LaSi (Cmcm, orthorhombic); r²SCAN; average volume per atom: 25.9 Å^3/atom; vs expt.: LaSi (Pnma): volume 25.16 Å³/atom (diffraction)
Zn2SnGeP4 (I-4); r²SCAN; average volume per atom: 21.2 Å^3/atom
CaAgMo2O8 (P21); r2SCAN+U; average volume per atom: 12.9 Å^3/atom
Ti2WZn (Fm-3m, cubic); r²SCAN; average volume per atom: 15.5 Å^3/atom
Zr3In2N2 (R-3m, rhombohedral), NM calculation; r²SCAN; average volume per atom: 16.9 Å^3/atom
Pd4Ga3Sb (P21, monoclinic); r²SCAN; average volume per atom: 16.1 Å^3/atom
Pb3Bi24ThTe12Se12S4 (Cm); r2SCAN+rVV10; average volume per atom: 31.8 Å^3/atom
Rb2La2Ti3O10 (P21/c); r²SCAN; average volume per atom: 13.7 Å^3/atom
Ag6Be3Sn2MoTe11Cl (Cm, monoclinic); r2SCAN+rVV10; average volume per atom: 29.2 Å^3/atom
Cu8Cd15BeIn8S32 (P-4); r2SCANh; average volume per atom: 22.8 Å^3/atom
VO[BO2F(OH)] (P-1, triclinic); r2SCAN+U+rVV10; average volume per atom: 11.5 Å^3/atom
Ni8Cr2O11 (P-1, triclinic); r2SCAN+U; average volume per atom: 9.5 Å^3/atom
UHf2C3 (P-3m1, trigonal); r²SCAN; average volume per atom: 13.5 Å^3/atom
Ba4RuZn (F-43m, cubic), NM calculation; r²SCAN; average volume per atom: 36.4 Å^3/atom
GeTa13Mo7Se39 (Pm, monoclinic); r²SCAN; average volume per atom: 22.8 Å^3/atom
Sr3Cu3Mn2O4S3 (Pmm2, orthorhombic); r²SCAN; average volume per atom: 15.4 Å^3/atom
Zr3Ta6PbSnC7 (P3m1, trigonal); r²SCAN; average volume per atom: 13.8 Å^3/atom
CaBiN (Cmcm); r2SCAN+rVV10; average volume per atom: 22.1 Å^3/atom
Hf2CuAu2 (I4/mmm, tetragonal); r²SCAN; average volume per atom: 17.8 Å^3/atom
CsTa6Si6N15 (P-62m, hexagonal); r²SCAN; average volume per atom: 12.6 Å^3/atom
Pd5GaAs (P4/mmm); r²SCAN; average volume per atom: 15.4 Å^3/atom
CoBe2Al4 (Cmcm, orthorhombic); r²SCAN; average volume per atom: 12.7 Å^3/atom
LaPd2Ga2 (I4/mmm, tetragonal); r²SCAN; average volume per atom: 19.7 Å^3/atom
Zr2Se3 (Fddd, orthorhombic); r2SCAN+rVV10; average volume per atom: 22.9 Å^3/atom